Simulation summary

Q: What does DFT-LDA give for cesium calcium chloride (CsCaCl3) (P4/mbm)?
A: The calculated band gap is 5.28 eV.

Q: What does HSE12 give for ReRuRhGe (F-43m)?
A: The calculated band gap is 0.00 eV.

Task: estimate the HSE06 hybrid DFT result for In4AlSb5 (I-4m2) (+0.75% [110]/[001] shear strain).
Answer: calculated band gap 0.60 eV

Q: What does HISS give for Cu2CdVS2Se2 (Fmm2) (remark: doubtful)?
A: The calculated band gap is 1.12 eV.

Q: What does r²SCAN0 give for Ba2ZnO3 (Immm)?
A: The calculated band gap is 3.07 eV.

Q: What does PBEsol+SOC give for CsKNa2Te2 (P4mm) (under biaxial strain of +1.2% in the (110) plane)?
A: The calculated band gap is 1.51 eV.

Q: What does HSE06 hybrid DFT give for Ga2Al4PNAs4 (Cm) (+1.5% [001]/[010] shear strain)?
A: The calculated band gap is 1.07 eV.

Task: estimate the HSE12+SOC result for Ba2IrO4 (I4/mmm) (+1% biaxial strain in the (110) plane, other dimensions held).
Answer: calculated band gap 0.00 eV
Measurements on Ba2IrO4 (I4/mmm) find a band gap of 0.11 eV (film, 295 K, optical absorption edge).